Computed values

Task: estimate the SevenNet-0 (machine-learned potential) result for Ba₆HfO₈ (space group Fm-3m).
Answer: E_f -2.79 eV atom⁻¹

Task: estimate the r2SCAN+D3(BJ)-ATM result for LaLuSe2F2 (space group Amm2).
Answer: energy of mixing ΔE_mix (reference states: LuSeF and LaSeF, both in space group Cmcm) 35.16 meV per atom

Task: estimate the HSE result for BaSrRhNiO₆ (space group F-43m).
Answer: isotropic shear modulus μ (Hill approximation) 69.08 GPa, Hill-averaged Young's modulus 178.5 GPa, C11 212.9 GPa, C12 108.2 GPa, C44 83.20 GPa and maximum local spin moment 1.781 μ_B

Q: What does r²SCAN give for In₃Ga₂P₅ (space group R3m)?
A: The E_f is -0.40 eV atom⁻¹.

Task: estimate the PET-OMAD-S (machine-learned potential) result for Ga₅Al₃As₈ (space group Amm2).
Answer: Γ-point frequency of the computational cell's topmost phonon branch 358.1 cm^-1

Q: What does r²SCAN give for LaYTa₂O₈ (space group P2)?
A: The theoretical min. direct gap is 4.732 eV.

Task: estimate the rev-vdW-DF2 result for CaZr₂Ir₂ (space group I4/mmm).
Answer: DOS near E_F (about ±0.2 eV) 0.720 states/eV per atom

Task: estimate the r²SCAN result for Ga₂S₃ (space group Pbcn).
Answer: mean atomic volume 17.7 Å³ per atom
Experimentally, Ga2S3 (Cc) has a volume of 21.34 Å³/atom (294 K, diffraction).

Q: What does GGA-PBEsol give for Sc₂ZnIn (space group P4/mmm)?
A: The mean atomic volume is 19.7 Å³ per atom.

Q: What does vdW-DF-cx give for Y₃Au₂In (space group P4/mmm)?
A: The mean atomic volume is 23.5 Å³ per atom.

Q: What does PET-OMat-S (machine-learned potential) give for V₃Mo₃Ni₂ (space group R32)?
A: The mean atomic volume is 13.6 Å³ per atom.

Q: What does r²SCAN give for LiScSn2O6 (space group R3) (on the lattice of LiAlSn2O6) (remark: without LO-TO splitting)?
A: The maximum zone-center phonon frequency (no LO-TO splitting) is 767 cm^-1.

Task: estimate the GGA-PBEsol result for YNaSTe (space group R3m).
Answer: E_f -1.53 eV atom⁻¹

Q: What does vdW-DF-cx give for Mg₂CdO₃ (space group P-3m1) (-0.8% (10-10) biaxial strain)?
A: The theoretical min. direct gap is 2.292 eV.

Task: estimate the HSE result for Sc6Bi3SbTe2 (space group C2).
Answer: E_f -1.07 eV atom⁻¹

Q: What does HSE give for Zn₂Ge₂P₃Sb (space group C2)?
A: The theoretical E_g is 1.44 eV.

Task: estimate the r²SCAN result for MgTiSiO5 (space group Cc).
Answer: E_f -3.11 eV atom⁻¹

Q: What does HSE give for CdHg4SeTe4 (space group R3m)?
A: The mean atomic volume is 34.1 Å³ per atom.

Task: estimate the OFR2 result for BaYPt2 (space group P4/mmm).
Answer: DOS near E_F (about ±0.2 eV) 0.458 states/eV per atom and mean Fermi velocity ⟨v_F⟩ 5.807 10⁵ m/s

Task: estimate the r²SCAN result for Ge₄Si₃C (space group Pm) (-3.6% (100) biaxial strain).
Answer: longest Si bond length in the first coordination shell 2.460 Å and strain perpendicular to the (100) plane 1.607 %

Q: What does GW (G₀W₀@r2SCAN) give for Ni₂Cl₅F₃ (space group Cm) (remark: not the ground state)?
A: The theoretical E_g is 1.73 eV.

Q: What does GGA-PBEsol give for CsCaLaBr6 (space group P312)?
A: The mean atomic volume is 42.5 Å³ per atom.

Q: What does PET-OMat-S (machine-learned potential) give for Mg₄SSe₂Te (space group R3m)?
A: The isotropic shear modulus μ (Hill approximation) is 15.17 GPa, the Hill-averaged Young's modulus is 40.66 GPa, the C11 is 66.24 GPa, the C12 is 31.38 GPa, the C13 is 28.10 GPa and the C33 is 73.60 GPa.

Q: What does SevenNet-0 (machine-learned potential) give for Ca₂NiP (space group Amm2)?
A: The mean atomic volume is 21.5 Å³ per atom.